DFT results

When α-GaCuO₂ is calculated with rVV10, the enthalpy of formation is -1.44 eV atom⁻¹.
When cubic LaH₂ is calculated with HSE06+D3, the enthalpy of formation is -0.77 eV atom⁻¹. Experimentally, it has a formation enthalpy of -208 kJ/mol, or -0.719 eV/atom (298 K).
We ran BLYP on BaCuSeF in P4/nmm and found that its enthalpy of formation is -2.09 eV atom⁻¹.
When B2 AgSc in Pm3̄m is calculated with HSE06+D3, the enthalpy of formation is -0.28 eV atom⁻¹. In the lab, it shows a formation enthalpy of -52.5 kJ/mol.
When Heusler Ru2HfSn in Fm-3m is calculated with DFT-LDA, the enthalpy of formation is -0.62 eV atom⁻¹.
When Al₃Ni₂Ce in P6/mmm is calculated with revTPSS, the enthalpy of formation is -0.56 eV atom⁻¹.
We ran HSEsol on Zn2In2S5 in R3m and found that its enthalpy of formation is -0.74 eV atom⁻¹.
We ran MACE-MPA-0 (a learned potential that was trained on PBE), at its own relaxed structure and not DFT's on AlZrNi₂ in Fm3̄m and found that its enthalpy of formation is -0.59 eV atom⁻¹.
We ran hybrid DFT (HSE06) on Tl2SeO4 in Pnma (remark: it relaxed far from the starting structure) and found that its enthalpy of formation is -0.82 eV atom⁻¹. Measurements on it find a formation enthalpy of -635.8 kJ/mol (298.15 K, solubility measurements).
When SnZr₂C MAX phase in P6₃/mmc is calculated with r²SCAN+D4, the enthalpy of formation is -0.90 eV atom⁻¹.
When Na₆Si₃OS₈ in P2₁/c is calculated with vdW-DF3-opt2, the enthalpy of formation is -1.25 eV atom⁻¹.
We ran optB88-vdW on Ta₂Tl₄S₁₁ in P1̄ and found that its enthalpy of formation is -0.64 eV atom⁻¹.
We ran HSEsol on cubic Sc2O3 in Ia-3 and found that its enthalpy of formation is -3.84 eV atom⁻¹. In the lab, it shows a formation enthalpy of -1906 kJ/mol (C-type).
We ran r²SCAN+D4 on cubic Laves phase Al₂Ce and found that its enthalpy of formation is -0.51 eV atom⁻¹. Experiment gives it a formation enthalpy of -150 kJ/mol (powder, 300 K, direct isoperibol calorimetry).
When B1 LiCl is calculated with LAK, the enthalpy of formation is -2.15 eV atom⁻¹. As measured, it has a formation enthalpy of -408 kJ/mol (298 K).
When wurtzite-stannite CdCu₂SiS₄ is calculated with r²SCAN+D4, the enthalpy of formation is -0.65 eV atom⁻¹.
When orthorhombic PtSi is calculated with RPBE, the enthalpy of formation is -0.64 eV atom⁻¹. Experiment gives it a formation enthalpy of -120 kJ/mol (298.15 K).
When tetragonal BaC2 in I4/mmm is calculated with r²SCANh, the enthalpy of formation is -0.10 eV atom⁻¹. Measurements on it find a formation enthalpy of -74.9 kJ/mol (298.15 K).
We ran DFT-LDA on tetragonal TlS in I4/mcm and found that its enthalpy of formation is -0.22 eV atom⁻¹. In the lab, TlS (I4/mcm) shows a formation enthalpy of -52.72 kJ/mol (298 K).
We ran DFT (PBE) on B2 TiRu in Pm-3m and found that its enthalpy of formation is -0.75 eV atom⁻¹. In experiments on it, the formation enthalpy is -154 kJ/mol (calorimetry).
We ran vdW-DF2 on tetragonal zircon VBiO₄ and found that its enthalpy of formation is -2.25 eV atom⁻¹.
When YB₄ in P4/mbm is calculated with HSEsol, the enthalpy of formation is -0.66 eV atom⁻¹. In the lab, it shows a formation enthalpy of -261.7 kJ/mol (UB4 type, 298 K, reaction calorimetry with Pt).
When calomel (HgCl) is calculated with BLYP, the enthalpy of formation is -0.46 eV atom⁻¹. Measurements on HgCl (I4/mmm) find a formation enthalpy of -63.32 kcal/mol for Hg2Cl2 (298.15 K).
When Nd3Ga3Ge2O10S3 in P-62c is calculated with optB86b-vdW, the enthalpy of formation is -2.25 eV atom⁻¹.